Computed values

Task: estimate the PET-OMat-S (machine-learned potential) result for HfSiC2 in R3m.
Answer: Voigt–Reuss–Hill shear modulus 54.24 GPa, Young's modulus E in the Hill approximation 146.2 GPa, C11 272.6 GPa, C12 87.65 GPa, C13 94.74 GPa and C33 343.0 GPa

Q: What does DFT (PBE) give for LiPbP (lithium lead phosphide) in P4_2/mmc?
A: The C33 is 49.68 GPa and the C44 is 5.01 GPa.

Q: What does DFT (PBEsol) give for Ruddlesden-Popper Sr2TiO4 in I4/mmm (-0.75% biaxial strain in the (100) plane) (remark: without LO-TO splitting)?
A: The highest Γ-point phonon frequency is 572 cm⁻¹.
When unstrained Sr2TiO4 (I4/mmm) is measured, the highest zone-centre phonon is 578 cm⁻¹ (powder, Raman).

Task: estimate the DFT (PBE) result for InGa3Sb4 (indium gallium antimonide) in Pm.
Answer: a 7.345 Å, lattice constant b 4.451 Å, unit cell dimension c 7.729 Å, ρ_calc 5.329 g/cm3, mean NN distance 2.710 Å and β (conventional cell) 90.01 deg

Task: estimate the PBE+D3(BJ) result for W2MoS5Se in Cm ([010] axis strained uniaxially by +1%).
Answer: a 12.30 Å, lattice constant b 3.210 Å, unit cell dimension c 9.538 Å, ρ_calc 7.258 g/cm3, mean NN distance 2.414 Å and shortest W nearest-neighbour distance 2.390 Å

Task: estimate the optB88-vdW result for LuAuGe (lutetium gold germanide) in P6_3mc.
Answer: calculated electronic band gap 0.0 eV

Q: What does DFT-LDA give for HgZnSeTe in R3m?
A: The minimum optical phonon frequency ω_min at the Γ point (imaginary modes negative) is 30.82 cm⁻¹.

Q: What does rigid-ion Morse (force field) give for MgZn2O3 (magnesium zinc oxide) in Cmc2_1 (-1% biaxial strain parallel to (010))?
A: The atomic volume is 12 A^3/atom.

Q: What does PET-OMat-S (machine-learned potential) give for CdZnO2 (cadmium zinc oxide) in R3m (at 2 GPa)?
A: The minimum optical phonon frequency ω_min at the Γ point (imaginary modes negative) is 62.65 cm⁻¹.

Task: estimate the DFT (PBE) result for FeZnSSe in Cm (+0.8% biaxial strain parallel to (001)).
Answer: distance from S to its farthest first-shell neighbor 2.368 Å and relative change in the (001) interplanar spacing -0.566 %

Task: estimate the DFT (PBEsol) result for a sheet of MoReS4 (on the lattice of MoReSe4).
Answer: work function φ 4.4 eV

Task: estimate the r2SCAN+rVV10 result for B1 rubidium chloride.
Answer: atomic volume 35 A^3/atom
When it is measured, the volume is 35.60 Å³/atom (diffraction).